Computed values

## UCu2Si2 [I4/mmm]
r2SCAN meta-GGA results
mean atomic volume: 16 Å^3/atom
expt.: volume = 15.75 Å³/atom (diffraction)

## La2Fe [C2/m]
r2SCAN meta-GGA results
average net Bader charge per La atom: 0.62 e
average net Bader charge per Fe atom: -1.25 e

## C7H15NO5 [P21]
r²SCAN + spin-orbit coupling results
valence-band spin splitting: 0.00 meV
conduction band spin-splitting energy: 0.00 meV

## La3Pd2CuIn3 [P-62m]
r2SCAN meta-GGA results
average atomic basin volume of lanthanum from Bader analysis: 22.9 Å³
average atomic basin volume of palladium from Bader analysis: 25.9 Å³
average atomic basin volume of copper from Bader analysis: 18.3 Å³
average atomic basin volume of indium from Bader analysis: 25.3 Å³

## C15H15Br2Cu2N3O3 [P-1]
r²SCAN + spin-orbit coupling results
r2SCAN-calculated gap including spin-orbit effects: 1.19 eV

## Mg4GeSi [R-3m]
r²SCAN shifted to the HSE06 gap results
computed optical absorption onset relative to Eg: 1.68 eV
direct optical absorption onset E_onset at 10 μm⁻¹: 2.56 eV
α_dir(589 nm): 0.84 per μm
ideal solar cell efficiency η (thickness L = 0.5 μm, direct absorption): 3.5 %

## CuPH2Se4 [P1]
r²SCAN shifted to the HSE06 gap results
computed optical absorption onset relative to Eg: 0.17 eV
direct optical absorption onset E_onset at 10 μm⁻¹: 2.55 eV
α_dir(589 nm): 0.00 per μm
ideal solar cell efficiency η (thickness L = 0.5 μm, direct absorption): 14.1 %

## Mg2AlTaN4 [Pmn21]
r²SCAN + spin-orbit coupling results
valence-band spin splitting: 0.00 meV
conduction band spin-splitting energy: 160 meV

## C6H15ClN2S [P-1]
r²SCAN+rVV10 results
hole mass 20° off the a-axis: 18 m₀
m* of holes at 19° from the normal to (001): 41 m₀

## TiPd4Al [C2/m]
r2SCAN meta-GGA results
worst-axis ρ0λ: 15.9 ×10⁻¹⁶ Ω m²

## Tl3Y3TiS8 [R-3m]
r²SCAN+rVV10 results
ΔHf: -1.7 eV per atom

## Ce2RhN3 [Immm]
r2SCAN meta-GGA results
plasma frequency: 1.83 eV
square root of the mean-square Fermi velocity: 1.93 ×10⁵ m/s
ρ0λ product: 30.9 ×10⁻¹⁶ Ω m²
lowest plasma frequency ωp: 0.43 eV
largest principal plasma frequency: 2.27 eV
product of bulk resistivity and mean free path (ρ0λ) along the optimal axis: 19.8 ×10⁻¹⁶ Ω m²

## Mg3HfCu8 [P3m1]
r2SCAN meta-GGA results
density of states at the Fermi energy including spin-orbit interaction: 0.50 per eV per atom
cohesive energy with SOC: 3.66 eV per atom

## MgSnP14 [Pnma]
r2SCAN meta-GGA results
principal component of the electric field gradient at the magnesium site: -1.23 ×10²¹ V/m²
η of the EFG at Mg: 0.61
absolute value of the nuclear quadrupole coupling constant of magnesium: 5.94 MHz
max. NQR freq. (Mg): 1.67 MHz
principal component of the electric field gradient at the tin site: -20.6 ×10²¹ V/m²
η of the EFG at Sn: 0.09

## YCl3·6H2O [P2/c]
r²SCAN+rVV10 results
energy separation between the two highest valence bands: 0.00 eV

## AsS2 [C2/m]
r²SCAN+rVV10 results
electron effective mass m*: 0.50 m₀

## GdNi5 [P6/mmm]
r2SCAN meta-GGA results
d ln M/d ln V: 0.41
B: 162 GPa

## WAl [P4/nmm]
r2SCAN meta-GGA results
unscreened Drude ħω_p: 4.55 eV
minimum unscreened plasma energy over polarizations: 2.99 eV
lowest plasmon energy: 21.26 eV
αs (opaque sample): 54 %
T_lum (film thickness 10 nm): 30 %
spectral extent of optical hyperbolicity: 0.15 eV

## Ni5Cu [Cmmm]
r2SCAN meta-GGA results
net magnetization: 0.60 T
spin polarisation P(EF): -74 %

## K2CoP4O12 [Cc]
HSE06 hybrid DFT results
largest sphere-integrated Co moment magnitude: 2.65 μB

## Ti3VIr6 [P21/m]
r2SCAN meta-GGA results
3d-projected local density of states at the Fermi level per eV per titanium atom: 0.55
3d-projected local density of states at the Fermi level per eV per vanadium atom: 1.20
5d-projected local density of states at the Fermi level per eV per iridium atom: 0.34

## RbInUCl6 [P-31c]
r²SCAN+U results
absolute value of the nuclear quadrupole coupling constant of indium: 35.7 MHz
max. NQR freq. (In): 5.96 MHz
principal component of the electric field gradient at the chlorine site: 3.58 ×10²¹ V/m²
η of the EFG at Cl: 0.88
absolute value of the nuclear quadrupole coupling constant of chlorine: 7.08 MHz
max. NQR freq. (Cl): 3.97 MHz

## Co2Rh2Ir3 [C2/m]
r2SCAN meta-GGA results
average atomic basin volume of cobalt from Bader analysis: 9.8 Å³
average atomic basin volume of rhodium from Bader analysis: 13.5 Å³
average atomic basin volume of iridium from Bader analysis: 15.3 Å³

## C11b tungsten disilicide
r2SCAN meta-GGA results
5d-projected local density of states at the Fermi level per eV per tungsten atom: 0.13
3p-projected local density of states at the Fermi level per eV per silicon atom: 0.029